* cubic NbCa3O4 (space group Pm-3m): GGA-PBE (remark: doubtful: it includes the strain energy of another functional's geometry) ΔEf -2.37 eV per atom
* MoW2O9 (space group Cmmm): r²SCAN ΔEf -2.16 eV per atom
* tetragonal CdLi2GeSe4 (space group I-42m): GGA-PBE ΔEf -0.77 eV per atom
* MgNb2O6 (space group Pbcn): revPBE (remark: doubtful: it includes the strain energy of another functional's geometry) ΔEf -2.60 eV per atom; vs experiment: formation enthalpy = -2576 kJ/mol (powder, DSC heat of reaction of MgO with Nb2O5)
* tetragonal PbGe (space group I-4m2): PW91 ΔEf 0.28 eV per atom
* tetragonal Cu3IrTi4 (space group P4/mmm): GGA-PBEsol ΔEf -0.28 eV per atom
* Cs3AuS (space group P63/mmc): r²SCAN ΔEf -0.73 eV per atom
* hexagonal W2Se3Te (space group P-6m2), P3m1 order with 15% unlike pairs: LDA (remark: doubtful: it includes the strain energy of another functional's geometry) ΔEf -0.46 eV per atom